Computed values

Task: estimate the r2SCAN+U result for AsNiO4Rb (space group R-3).
Answer: largest atom-resolved magnetic moment 1.72 Bohr magnetons, spontaneous magnetization 0.00 T and energy advantage of parallel spin alignment over the best alternative arrangement -5 meV per magnetic atom

Task: estimate the r2SCAN+rVV10 result for the (10-10) surface of HP-Bi2O3 (space group P31c).
Answer: specific surface energy 0.60 J/m2

Task: estimate the DFT (r2SCAN) result for barium magnesium niobate (Ba3MgNb2O9) (space group P-3m1) (remark: without LO-TO splitting).
Answer: highest phonon wavenumber at q = 0 (without LO–TO splitting) 786 1/cm
When it is measured, the highest zone-centre phonon is 789 cm⁻¹ (Raman spectroscopy).

Task: estimate the r2SCAN+rVV10, from the optical spectrum result for HfNiY (space group Cmcm) (wavelength: 633, thickness: 10).
Answer: conduction-electron plasma energy 3.03 eV

Task: estimate the hybrid DFT (HSE06) result for alpha-cadmium orthotellurate.
Answer: calculated band gap 2.44 eV

Q: What does DFT (r2SCAN) give for Ca3Lu4O9 (space group R3)?
A: The max. principal κL (300 K, BTE, r2SCAN) is 3.76 W m⁻¹ K⁻¹.

Task: estimate the r2SCAN+rVV10 result for As4Rb2Zn5 (space group Cmcm).
Answer: a-axis lattice thermal conductivity at 300 K (r2SCAN, phonon BTE) 1.88 W m⁻¹ K⁻¹, b-axis lattice thermal conductivity at 300 K from the Boltzmann transport equation with r2SCAN 1.33 W m⁻¹ K⁻¹, r2SCAN BTE lattice thermal conductivity along c at 300 K 1.86 W m⁻¹ K⁻¹, thermal-conductivity-weighted median phonon mean free path at 300 K from r2SCAN BTE calculations 27.7 nm, average LTC at 300 K excluding isotope scattering, from r2SCAN Boltzmann transport calculations 1.70 W m⁻¹ K⁻¹ and four-phonon scattering fraction for heat-carrying modes at 300 K from the Boltzmann transport equation with r2SCAN 6.8 %

Q: What does ensemble Monte Carlo (on r2SCAN's valleys corrected by HSE06) give for Bi2O5Ti (space group Cmc21) (bands: hse06, direction: fastest, kelvin: 600, field: 100, length: 50)?
A: The Monte Carlo electron mobility along the field at 600 K is 21 cm² V⁻¹ s⁻¹.

Q: What does r2SCAN, with independent particles give for NpNiRu (space group Imma)?
A: The thin-film extinction coefficient (k) at λ = 248 nm is 3.05 and the thin-film refractive index (n) at λ = 248 nm is 1.72.

Task: estimate the phonons alone in r2SCAN, at 300 K result for NTiZr2 (space group Immm).
Answer: electron mean free path λ at 300 K (r2SCAN, with any SOC correction) 5.0 nm and phonon contribution to the electrical resistivity at 300 K at the r2SCAN level, with any spin-orbit coupling (SOC) correction included 35.18 micro-ohm cm

Q: What does DFT (r2SCAN) give for AgNbRb2Se4 (space group Fddd)?
A: The average volume per atom is 33.0 Å³ per atom.
Experiment gives AgNbRb2Se4 (Fddd) a volume of 32.20 Å³/atom (diffraction).

Task: estimate the Boltzmann equation in r2SCAN+rVV10 result for AlBCu2Se4 (space group I-4).
Answer: anisotropy factor κ_lat(max)/κ_lat(min) at T = 300 K from the BTE with the r2SCAN meta-GGA 1.07, lowest principal lattice thermal conductivity at 300 K from the phonon Boltzmann equation with r2SCAN force constants 5.44 W m⁻¹ K⁻¹, mean relative phonon linewidth at 300 K (dispersion-corrected r2SCAN) 1.7 % and r2SCAN BTE lattice thermal conductivity at 300 K, averaged over x, y and z 5.56 W m⁻¹ K⁻¹